Computed values

According to r2SCAN0, orthorhombic LaInO3 [Pnma] has a formation energy of -2.85 eV per atom.
According to SCAN, antifluorite dimagnesium germanide has a volume of 21.3 A^3/atom.
At the HSE06+D3 level, europium oxysulfate (Eu2O2(SO4)) [C2/c] shows a calculated bandgap energy of 3.10 eV.
At the LAK level, AlCl3 [C2/m] shows a volume of 22.4 A^3/atom. As measured, it has a volume of 22.09 Å³/atom (diffraction).
According to PET-OMat, Reuss's bound at 300 K, on a structure that the potential relaxed and DFT didn't, chromite (FeCr2O4) has a B0 of 154 GPa. In the lab, it shows a bulk modulus of 184.8 GPa (normal spinel, literature compression study).
At the revTPSS level, pyrite-type NiSe2 [Pa-3] shows a lattice parameter a of 5.850 Å. As measured, it has a = 5.96 Å (pyrite).
At the LAK level, lithium nickel phosphate (LiNiPO4) [Pnma] shows a formation energy of -2.28 eV per atom.
At the PBE level, gallium bromide (GaBr3) [P21/c] shows a volume of 44.2 A^3/atom. Experimentally, it has a volume of 32.76 Å³/atom (diffraction).
According to r2SCAN, M-fergusonite samarium orthoniobate has a volume of 12.9 A^3/atom.
At the PET-OMATPES (a learned potential that was trained on r2SCAN), at its own relaxed structure and not DFT's level, α-tin(II) oxide [P4/nmm] shows a volume of 17.7 A^3/atom. When it is measured, the volume is 17.46 Å³/atom (diffraction).
According to PBE+D3, rock-salt CrN [Fm-3m] (remark: in the listed cell's axes, as a mean over any domains of the calculated Pmmn structure) has an elastic stiffness constant C11 of 584 GPa, an elastic stiffness constant C12 of 106 GPa, an elastic stiffness constant C13 of 106 GPa, an elastic stiffness constant C33 of 584 GPa, an elastic stiffness constant C44 of 123 GPa and an elastic stiffness constant C66 of 123 GPa. Measurements on CrN (Fm-3m) find a C11 of 540 GPa (film, X-ray diffraction strain analysis of a polycrystalline coating).
According to r2SCAN+rVV10, Ba9SrTi10O30 [P4] has a crystal cohesive energy of 6.62 eV per atom.